First-principles data

In experiments on CdZn3O4 (alloy, P63mc), the band gap is 2.46 eV (film, near-band-edge luminescence). With SCAN0, we obtain for tetragonal cadmium zinc oxide CdZn$_{3}$O$_{4}$ (P-4m2) a calculated E$_{g}$^dir of 2.738 eV.
With MS0, we obtain for trigonal scandium indium aluminum nitride ScInAlN$_{3}$ (P-3m1) a hole conductivity effective mass (directional harmonic mean) of 0.629 m_e.
With HSEsol+SOC, we obtain for trigonal Hf$_{2}$TaSe$_{4}$Te$_{2}$ (P3m1) (+1% uniaxial strain parallel to [1-100]) an electronic DOS in a window of about ±0.2 eV centered on the Fermi energy of 0.307 states/eV per atom.
Calculations on orthorhombic CdMg$_{4}$STe$_{4}$ (Imm2) with r2SCAN+rVV10 yield a mean atomic volume of 31.3 Å3/atom.
With DSH, we obtain for monoclinic potassium magnesium copper selenide KMgCuSe$_{2}$ (P2/c) (at a pressure of 6 GPa) a calculated bandgap energy of 3.76 eV.
With HSE06 hybrid DFT, we obtain for orthorhombic zirconium hafnium carbide ZrHf$_{3}$C$_{4}$ (Cmmm) (with the lattice vectors of ZrTa$_{3}$C$_{4}$) an electronic DOS in a window of about ±0.2 eV centered on the Fermi energy of 0.095 states/eV per atom.
With DFT (PBEsol), we obtain for hexagonal Sr-Mg-Ag compound SrMg$_{2}$Ag$_{3}$ (P6/mmm) a mean atomic volume of 22.1 Å3/atom.
Calculations on tetragonal cobalt digermanide (CoGe$_{2}$) (I4/mcm) with HSE06 hybrid DFT yield an electronic DOS in a window of about ±0.2 eV centered on the Fermi energy of 0.276 states/eV per atom.